Simulation summary

* Ge3Si3N8 [P-6], +1% uniaxial strain along [0001]: GGA-PBE lattice parameter a 7.900 Å, cell length c 3.057 Å, mass density 4.164 g/cc, average nearest-neighbor distance 1.785 Å, min. Ge–1NN distance 1.852 Å, maximum first-shell bond length around germanium 1.878 Å
* InGa2AlSe4 [P3m1], +1% biaxial strain in the (0001) plane: PBE+D3(BJ) lattice parameter a 3.858 Å, cell length c 32.28 Å, mass density 4.766 g/cc, average nearest-neighbor distance 2.522 Å, min. In–1NN distance 2.620 Å, maximum first-shell bond length around indium 2.658 Å
* ZrSnSe₄, 2D slab: GGA-PBEsol lattice parameter a 3.716 Å, b-axis length 6.667 Å, average nearest-neighbor distance 2.681 Å, height difference Δz between the highest and lowest atoms 3.195 Å
* CuIn3 [P63/mmc]: GGA-PBEsol lattice parameter a 6.804 Å, cell length c 4.363 Å, mass density 7.748 g/cc, average nearest-neighbor distance 2.831 Å
* Ga₂NAs [P3m1, no. 156]: r²SCAN lattice parameter a 3.601 Å, cell length c 11.90 Å, mass density 5.675 g/cc, average nearest-neighbor distance 2.116 Å, min. As–1NN distance 2.326 Å, maximum first-shell bond length around arsenic 2.466 Å
* SnGeSeTe [Pmn21], +2% uniaxial strain along [001]: rev-vdW-DF2 lattice parameter a 4.169 Å, b-axis length 11.76 Å, cell length c 4.561 Å, mass density 5.909 g/cc, average nearest-neighbor distance 2.768 Å, min. Sn–1NN distance 2.764 Å
* Ga₂SbAs [P3m1, no. 156], under biaxial strain of +1% in the (0001) plane: GGA-PBE lattice parameter a 4.281 Å, cell length c 20.64 Å, mass density 5.112 g/cc, average nearest-neighbor distance 2.566 Å, min. Sb–1NN distance 2.648 Å, maximum first-shell bond length around antimony 2.700 Å
* MnCoPtNi [Imma], -1% biaxial strain in the (001) plane: GGA-PBEsol lattice parameter a 5.163 Å, b-axis length 7.191 Å, cell length c 5.157 Å, mass density 12.75 g/cc, average nearest-neighbor distance 2.561 Å, min. Pt–1NN distance 2.561 Å
* hcp Os, P = 4 GPa: GGA-PBE lattice parameter a 2.744 Å, cell length c 4.334 Å, mass density 22.35 g/cc, average nearest-neighbor distance 2.685 Å, min. Os–1NN distance 2.685 Å, maximum first-shell bond length around osmium 2.744 Å [expt.: Os (P63/mmc) at ambient pressure: a = 2.73, c = 4.31 Å; Os (hexagonal, P63/mmc) at ambient pressure: density 22.57 g/cm³ (298 K)]
* MgMn₆Sn₆ [P6/mmm, no. 191]: GGA-PBE lattice parameter a 5.444 Å, cell length c 8.965 Å [expt.: a = 5.52, c = 9.043 Å (powder XRD)]
* BaAg₂O₂ [I4₁/amd, no. 141], under biaxial strain of +1% in the (110) plane: GGA-PBEsol lattice parameter a 5.808 Å, cell length c 10.88 Å, mass density 6.974 g/cc, average nearest-neighbor distance 2.172 Å, min. Ag–1NN distance 2.061 Å, maximum first-shell bond length around silver 2.061 Å
* In₄Cr₃FeO₈ [R-3m, no. 166]: PBE+U lattice parameter a 6.116 Å, cell length c 19.80 Å
* tetragonal Ruddlesden-Popper Sr₃Hf₂O₇: r²SCAN lattice parameter a 4.095 Å, cell length c 20.90 Å, mass density 6.933 g/cc, average nearest-neighbor distance 2.184 Å, min. Hf–1NN distance 2.048 Å, maximum first-shell bond length around hafnium 2.075 Å
* Tm₂CrB₂ [Pnma, no. 62]: GGA-PBE lattice parameter a 6.785 Å, b-axis length 5.119 Å, cell length c 10.03 Å
* CdNaAgSnSe₄ [C2, no. 5], P = 2 GPa: GGA-PBE lattice parameter a 10.91 Å, b-axis length 6.894 Å, cell length c 7.696 Å, mass density 5.445 g/cc, average nearest-neighbor distance 2.647 Å, avg. NN distance at the Cd site (8 neighbors) 3.173 Å
* CrTi₂VC₄ [C2/m, no. 12], under biaxial strain of +0.8% in the (100) plane: r²SCAN lattice parameter a 9.866 Å, b-axis length 2.994 Å, cell length c 5.190 Å, mass density 5.426 g/cc, average nearest-neighbor distance 2.096 Å, min. Ti–1NN distance 2.143 Å